Calculated properties

Q: What does PBEsol give for FePtMn2 in F-43m?
A: The volume per atom is 12.6 Å^3/atom.

Q: What does PW91 give for tetragonal TiRh?
A: The volume per atom is 15.0 Å^3/atom.
Measurements on it find a volume of 14.60 Å³/atom (diffraction).

Task: estimate the PET-OMat-S (machine-learned potential) result for ordered Sn0.6Ge0.2Si0.2 in R3m (-3% (0001) biaxial strain).
Answer: volume per atom 29.1 Å^3/atom

Task: estimate the rVV10 result for TlGaSSe in P-6m2.
Answer: volume per atom 27.4 Å^3/atom